DFT results

Within DFT-PBE, LiNbO3-type ZnTiO3 (R3c) (+0.5% uniaxial strain along [1-100]) is found to have a hole effective mass (harmonic mean over directions) of 1.990 m_e, a ΔE vs. the undeformed cell of 0.139 meV per atom and a uniaxial stress (tension positive) of 0.964 GPa.
Within DFT (LDA), monoclinic Ga₅AlP₃As₃ (Pm) is found to have a calculated energy gap of 0.90 eV.
Within vdW-DF-cx, orthorhombic BaCaHf₂O₆ (Amm2) is found to have a lowest ω_opt(Γ) (< 0 if imaginary) of -86.68 1/cm.
perovskite LaLuO₃ (pressure: 4 GPa) was studied in rSCAN, where its calculated energy gap equals 4.73 eV. Measurements on LaLuO3 (perovskite, Pnma) at ambient pressure find an optical gap of 5.6 eV.
TlGeI3 (R3m) (+1.6% uniaxial strain along [0001]) was studied in DFT (LDA), where its hole effective mass (harmonic mean over directions) equals 0.283 m_e.
Within HSE06@PBE, hexagonal ordered W₀.₅Mo₀.₅O₂ (P6̄m2) (-3% (0001) biaxial strain, out-of-plane dimension fixed) is found to have a calculated E_g (direct) of 2.262 eV.
Within PBE+D3(BJ), trigonal WMoS₃Se (P3m1) (-3% [0001] uniaxial strain) is found to have an a-axis length of 3.188 Å, a unit-cell parameter c of 11.88 Å, a crystallographic density D_x of 7.224 g cm⁻³, an average nearest-neighbor distance of 2.423 Å, a d_min(S–first shell) of 2.403 Å and a maximum first-shell bond length around sulfur of 2.404 Å.
Within DFT-r2SCAN, PbCdSe2 (R-3m) (at 1 GPa) is found to have a volume of 25.7 Å^3/atom.
Al3As2Sb (Imm2) (+2.4% uniaxial strain along [100]) was studied in DFT (LDA) (remark: without LO-TO splitting), where its highest phonon wavenumber at q = 0 (without LO–TO splitting) equals 356 1/cm.
Within PBE+D3(BJ), monoclinic CuAlCl₄ (P2/m) (+1.2% [100] uniaxial strain) is found to have a volume of 20.9 Å^3/atom. Measurements on unstrained CuAlCl4 (Pna21) find a volume of 25.06 Å³/atom (293 K, diffraction).
Within PET-OMAD-S+D3(BJ) (machine-learned potential), antifluorite Li₂Se is found to have a Voigt–Reuss–Hill shear modulus of 27.86 GPa, an aggregate Young's modulus Y (VRH) of 66.76 GPa, an elastic tensor component C11 of 69.74 GPa, an elastic tensor component C12 of 20.42 GPa, an elastic tensor component C44 of 30.23 GPa and a Voigt-Reuss-Hill Poisson ratio ν_VRH of 0.198.
Within WC, hexagonal SrIn₂As₂ (P6₃/mmc) (-2.4% [112̄0] uniaxial strain) (remark: doubtful: the k-points may have missed a band edge, or a crossing of bands) is found to have a calculated energy gap of 0.36 eV.
rhombohedral CSi₄ (R3̄m) was studied in RPBE, where its density of states N(E) averaged over approximately E_F ± 0.2 eV equals 0.089 states/eV per atom.
Within GFN1-xTB (tight binding), Ti2C (Fd-3m) (+1% biaxial strain in the (001) plane) is found to have a ΔE vs. the undeformed cell of 2.629 meV per atom and an average in-plane stress (tensile positive) of 2.782 GPa.
orthorhombic Fe₂Mn₃Ni₃ (Pmmm) was studied in DFT-PBEsol (remark: doubtful), where its net spin moment equals 0.90 μB/atom.
hexagonal Li₂Co₃NbO₈ (P6₃mc) (-1.2% [112̄0] uniaxial strain) was studied in DFT-PBE, where its average lateral strain equals 0.350 %.
Within HSE06@PBE, trigonal ZrSi₄C₅ (P3m1) is found to have a calculated E_g (direct) of 1.373 eV.
Within DFT-r2SCAN, rutile ZnF₂ (+3% [001] uniaxial strain) (remark: doubtful) is found to have a hole effective mass (harmonic mean over directions) of 1.698 m_e.
Bi2ZrWO8 (C2) (-1.2% biaxial strain in the (010) plane) was studied in DFT-PBEsol, where its a-axis length equals 7.019 Å, its cell length b equals 11.35 Å, its unit-cell parameter c equals 5.062 Å, its crystallographic density D_x equals 8.690 g cm⁻³, its average nearest-neighbor distance equals 1.998 Å and its d_min(Zr–first shell) equals 1.994 Å.
Within GFN1-xTB (tight binding), a 2D sheet of Mo₃Se₅S (+1.5% in-plane biaxial strain) is found to have a calculated E_g (direct) of 1.083 eV.
Within DFT-PBE, Mg3Mn20B6 (Fm-3m) is found to have a net spin moment of 0.74 μB/atom.
rhombohedral ordered Ge₀.₉Si₀.₁ (R3m) (biaxially strained by -1% in the (0001) plane) was studied in DFT-r2SCAN, where its volume equals 22.2 Å^3/atom.
Within rVV10, Zr2SSe2Te (P3m1) is found to have an elastic tensor component C44 of 5.23 GPa.
tetragonal WS₃ (I4/mcm) (pressure: 3 GPa) was studied in rev-vdW-DF2, where its volume equals 20.7 Å^3/atom.